First-principles data

| Formula | Space group | Case | Method | Remark | Result | lab value |
|---|---|---|---|---|---|---|
| InZn5Zr6 | Immm | (001) surface, 13.1 Å slab | DFT (r2SCAN) | - | specific surface energy 1.8 J/m2 | - |
| NiPtSr2O6 | R-3 | (11-20) surface, 5.6 Å slab | DFT (r2SCAN) | - | IP 5.2 eV | - |
| Al2BaTe4 | P4/nbm | (100) surface, 4.2 Å slab | evGW0@r2SCAN | - | calculated direct band gap 4.830 eV | - |
| Ta2NbWC2 | P3m1 | - | DFT (PBEsol) | - | V/N 13 Å³ per atom | - |
| ReNaF6 | Fm-3m | (001) surface, 12.6 Å slab | DFT (r2SCAN) | - | spin polarization P close to the Fermi level 100 %; largest on-site spin moment 1.165 μ_B | - |
| Ti2ZrHf5N4 | P1 | - | r2SCAN+D3(BJ) | - | density of states N(E) averaged over approximately EF ± 0.4 eV 0.421 states/eV per atom | - |
| Mo9Ta2 | P-1 | - | DFT (PBEsol) | doubtful: it relaxed to a cell whose proportions differ from the given one's by over 8%; without LO-TO splitting | ω_max(Γ) 261 cm^-1 | - |
| C40 TaSi2 | P6422 | Au substituting for Ta, 16.7% Au | DFT (r2SCAN) | - | density of states N(E) averaged over approximately EF ± 0.4 eV 0.280 states/eV per atom | - |
| barium titanate (BaTiO3) | C2/c | - | DFT (r2SCAN) | - | calculated energy gap 4.6 eV | BaTiO3 (tetragonal, P4mm): band gap 3.2 eV |
| Bi2Ba4O | P21/m | neutral Cu interstitial (Cu_i), simulation box of 28 atoms | DFT (r2SCAN) | - | calculated maximum gap around the Fermi energy 0.949 eV; calculated gap between the highest occupied and lowest unoccupied levels 0.000 eV | - |
| YSr2S3 | P-3m1 | (10-10) surface, 10.5 Å slab | DFT (r2SCAN) | - | specific surface energy 0.9 J/m2 | - |
| Al6Sc2Y | P6/mmm | (10-10) surface, 6.7 Å slab | hybrid DFT (HSE06) | - | work function 4.5 eV | - |
| bcc gold | - | Nb substitutional (NbAu), 1-in-32 replacement | r2SCAN+D3(BJ)-ATM | - | ΔE_sub 0.2 eV | - |
| CaSb2O4 | C2/m | - | r2SCAN+D3(BJ) | - | lattice constant a 19.00 Å; cell parameter along the b axis 4.082 Å; unit-cell parameter c 5.962 Å; calculated density 5.030 g/cm3; mean nearest-neighbour (NN) spacing 2.010 Å; β (conventional cell) 96.91 deg | - |
| Ni3Ir | P4/mmm | In substitutional on Ir (InIr), 1-in-8 replacement | r2SCAN+rVV10 | - | density of states N(E) averaged over approximately EF ± 0.4 eV 1.155 states/eV per atom; spin polarization P close to the Fermi level -46.67 %; total spin magnetic moment of the cell 21.97 μ_B; largest on-site spin moment 0.890 μ_B | - |
| MgBe2Te3 | Cc | (010) surface, 6.3 Å film | mBEEF | - | electron affinity (EA) 3.5 eV | - |
| ScGeBiTe4 | R3m | - | EV93 | - | calculated energy gap 0.8 eV | - |
| AuFrSe | Cmcm | (100) surface, 7.3 Å slab | sX-LDA | doubtful: it includes the strain energy of another functional's geometry | specific surface energy 0.2 J/m2 | - |
| AgAlSe2 | P3m1 | - | hybrid DFT (HSE06) | - | calculated direct band gap 1.989 eV | AgAlSe2 (I-42d): band gap 2.7 eV (powder, diffuse reflectance) |
| ordered MgSe0.5Te0.5 | P4/mmm | - | DFT (PBEsol) | - | V/N 23 Å³ per atom | - |
| pyrite-type palladium diselenide | - | vanadium substitutional on Pd, 1-in-8 replacement | DFT (r2SCAN) | - | density of states N(E) averaged over approximately EF ± 0.4 eV 0.608 states/eV per atom | - |
| AcScTeO6 | P312 | neutral O vacancy, 27-atom cell | DD-RSH-CAM | - | calculated maximum gap around the Fermi energy 5.062 eV; calculated gap between the highest occupied and lowest unoccupied levels 5.062 eV | - |
| MnZr4 | I4/m | - | DFT (r2SCAN) | - | V/N 20 Å³ per atom | - |
| SnFeRuZr | F-43m | neutral Fe-on-Sn antisite (FeSn), 32-atom cell, chemical potentials of the pure elements | DFT (LDA) | doubtful: it includes the strain energy of another functional's geometry | E_f 2.5 eV | - |
| Rb2FeSe2O6 | R-3m | neutral Se vacancy, 44-atom cell | DFT (r2SCAN) | doubtful: the moment doesn't fit the electron count, so bands are partly filled on this k-mesh | total spin magnetic moment of the cell 19.28 μ_B; largest on-site spin moment 3.957 μ_B | - |
| Ga2Zn2Au7 | Imm2 | (010) surface, 12.4 Å slab | DFT (r2SCAN) | - | mean nearest-neighbour (NN) spacing 2.638 Å; film thickness measured between the outermost atomic centers 10.91 Å; minimum atomic pair distance r_min 2.608 Å | - |
| Ga2BP3 | P3m1 | (11-20) surface, 7.3 Å slab | DFT (r2SCAN) | - | IP 5.6 eV | - |
| ZnAg2SiTe4 | I-42m | neutral Ag vacancy (VAg), 32-atom cell, chemical potentials of the pure elements | DFT (PBEsol) | - | E_f 0.2 eV | - |
| PtCuCaGe2 | I-4m2 | (100) surface, 6.3 Å slab | r2SCAN+SOC | - | work function 4.0 eV | - |
| Rh2FeTi3 | P4/mmm | (101) surface, 5.6 Å slab | DFT (PBEsol) | - | specific surface energy 2.5 J/m2 | - |
| potassium hexafluoroiridate(V) (KIrF6) | - | (11-20) thin film, film thickness ~8 Å, plane indexed on the ordered lattice, Br replacing the outermost F atoms | hybrid DFT (HSE06) | doubtful: the cells may be in different spin or electronic states, so their differences needn't come from the stated change | calculated energy gap 0.9 eV | - |
| Ga2ZnSSe3 | P1 | Hg substitutional on Zn (HgZn), 1-in-5 replacement | RS-DDH | - | calculated maximum gap around the Fermi energy 2.612 eV; calculated gap between the highest occupied and lowest unoccupied levels 2.612 eV | - |